According to r²SCAN+U, Fe9O10 [P-1] has a V/N of 11 Å^3/atom.
At the HSE06 level, Cs3SbH2 [No. 62] shows a calculated band gap Eg of 2.1 eV.
According to r²SCAN+U, Cu2NiO3 [No. 59] has a total magnetic moment per atom of 0.0 μB per atom.
According to r2SCAN, a (110) slab of Pt12Si5 [No. 87] has a surface energy of 1.3 J/m2.
According to r2SCAN, FeB-type hafnium monosilicide has a V/N of 17 Å^3/atom. Experimentally, it has a volume of 16.97 Å³/atom (diffraction).
At the r²SCAN+rVV10 level, InGeTe3 [P-31m] shows a shear modulus of elasticity of 15 GPa and a Young's modulus of 39 GPa.
According to r2SCAN, the (111) surface of HfCoSi3 [Cmmm] (no spin) has a surface energy of 1.8 J/m2.
According to PBEsol+DMFT at 600 K with a fixed double counting, paramagnetic, Fe3Al2Ge4 [No. 63] has a DMFT-calculated electronic gap of the paramagnet of 0.0 eV, a m*/m_band (DMFT) of 1.50, a coefficient of the T-linear electronic heat capacity per formula unit in DMFT of 20.7 mJ/(mol K²), a DMFT instantaneous local magnetic moment of 1.771 Bohr magnetons and a local magnetic moment at long times in dynamical mean-field theory of 0.43 Bohr magnetons.
At the r2SCAN level, Sr2Pd3 [No. 64] shows a formation enthalpy of -0.6 eV per atom.
At the HSE06 level, NiVO4 [No. 15] shows a maximum local moment m_max of 0.91 Bohr magnetons, a saturation magnetic polarisation Js of 0.00 T and an energy gain of the FM state over the most stable alternative spin configuration of 0.0 meV per magnetic atom.
At the r2SCAN level, the (010) surface of Co2SiO4 [Imma] shows a surface energy of 1.3 J/m2.
At the r2SCAN level, a (102) slab of CaCoN [No. 131] shows a surface energy of 1.5 J/m2.
According to r2SCAN, CaGa6 [No. 123] has a V/N of 20 Å^3/atom.
At the r2SCAN level, CaFe6Ga6 [No. 71] (remark: the magnetic order is undecided) shows a total magnetic moment per atom of 0.0 μB per atom.
At the r2SCAN level, a (121) slab of NaPd5Si2 [No. 71] shows a surface energy of 1.2 J/m2.
At the r2SCAN level, 2H Cu3Al martensite shows a total magnetic moment per atom of 0.0 μB per atom.